DFT results

PBEsol gives NaMg₂AlSeS₃ [Cm] a shear modulus (Hill average) of 13.15 GPa, a Young's modulus (Hill average) of 35.82 GPa, a highest zone-centre vibration of the computed cell of 436.8 cm⁻¹, an energy of mixing from NaMg2AlS4 and NaMg2AlSe4 in the I-42m structure of 2.142 meV/atom, a Poisson's ratio (Hill average) of 0.362 and a longitudinal speed of sound in a polycrystal of 4.985 km/s.

PBEsol gives the (110) surface of ScCoPtGa [F-43m] (8.7 Å film) a net magnetic moment of 0.04 μB/atom.

r2SCAN gives a 2D sheet of Ta₂WMo₂S₁₀ a work function of 5.97 eV.

r2SCAN predicts that delafossite CuInO2 [R-3m] has a lattice constant a of 3.312 Å and a lattice constant c of 17.38 Å. In experiments on it, a = 3.29, c = 17.39 Å (3-layer polytype, powder).

PBEsol+D3 gives an Al-on-Ga substitution in Ga₂S₃ [I4₁md] (1 of 16 replaced) (remark: doubtful: it includes the strain energy of another functional's geometry) a substitution energy of -0.89 eV.

EAM (force field) gives FePt₃Ni₃ [R3m] a volume of 12.6 Å³/atom.

r2SCAN gives CuPbF₆ (11-20) [R-3] (10.8 Å thin film) a mean distance to the nearest neighbour of 1.943 Å, a distance between the film's outermost nuclei of 11.29 Å and a shortest distance between two atoms of 1.759 Å.

rev-vdW-DF2 gives MgAsSe₃ [R-3] a volume of 24.8 Å³/atom.

r2SCAN gives the (10-10) surface of Hf2CrB6 [P6/mmm] (13.8 Å film) (remark: doubtful: it includes the strain energy of another functional's geometry) a surface energy of 3.16 J/m2.

PET-OMat-S (machine-learned potential) gives SrScCuSeTe₂ (110) [Cmcm] (4.0 Å thin film) a surface energy of 0.46 J/m2.

r²SCAN+rVV10 predicts that HfTaGe [I4/mmm] has a density of states within about 0.4 eV of the Fermi level of 0.412 states/eV per atom.

r2SCAN gives a Ga-on-In substitution (site 3 of 4) in ScIn₄AlN₆ [P3m1] (1 of 16 replaced) a lattice constant a of 3.448 Å, a lattice constant c of 16.70 Å, a mean distance from the doped site to its 4 nearest neighbours of 1.977 Å and a change in volume per atom of -1.328 %.

PBEsol+SOC gives Mn substituting for Al (site 1 of 2) in D022 VAl3 [I4/mmm] (16.7% Mn) a density of states within about 0.4 eV of the Fermi level of 0.799 states/eV per atom, a net spin moment of the cell of 3.583 μB, a largest spin moment on one atom of 2.906 μB and a largest orbital moment on one atom, in size of 0.021 μB.

HSE06 predicts that the (100) surface of BaNi2SnSb [P4/nmm] (4.5 Å film) has a density of states within about 0.2 eV of the Fermi level of 0.586 states/eV per atom.

r2SCAN predicts that the (110) surface of Cs2TaF2Br4 [C2/m] (12.2 Å film) has a mean distance to the nearest neighbour of 2.517 Å, a distance between the film's outermost nuclei of 9.723 Å and a shortest distance between two atoms of 1.913 Å.

HSE06 predicts that a neutral vacancy on the In sublattice (site 2 of 3) in Ca₂RhIn₈ [P4/mmm] (33-atom supercell) has a density of states within about 0.4 eV of the Fermi level of 0.358 states/eV per atom.

SOGGA gives La₂Ta₂O₅Se₂ (101) [I4/mmm] (12.0 Å thin film) a density of states within about 0.2 eV of the Fermi level of 0.382 states/eV per atom.

HISS predicts that Mg₄La₂PtAg (010) [Amm2] (8.8 Å thin film) (remark: doubtful: it includes the strain energy of another functional's geometry) has a surface energy of 0.96 J/m2.

HSE06 gives Sc₅CO₅ (100) [C2/m] (14.2 Å thin film) a theoretical band gap of 0.00 eV.

PBEsol+DMFT gives MnPt₂Ni₉ [P-3m1] a largest lasting moment of a d shell in the paramagnet of 3.754 μB and a largest instantaneous moment of a d shell of 3.874 μB.

LDA predicts that Bi substituting for Sn in La2SnO5 [Pbam] (1 in 4) (remark: doubtful) has a net spin moment of the cell of 0.003 μB and a largest spin moment on one atom of 0.000 μB.

PET-OMat-S+D3(BJ) (machine-learned potential) gives a neutral vacancy on the Al sublattice in KAlSiO₄ [I-4] (28-atom host supercell, chemical potentials taken from the elemental phases) a formation energy of 13.28 eV.

vdW-DF-cx predicts that the (110) surface of CaYIr [F-43m] (7.1 Å film) has an electron affinity of 2.34 eV.

HSE06 predicts that a Zn-on-Mg substitution in Mg₂CuAlSe₄ [I-42m] (1 of 8 replaced) (remark: doubtful: it includes the strain energy of another functional's geometry) has a substitution energy of 1.08 eV.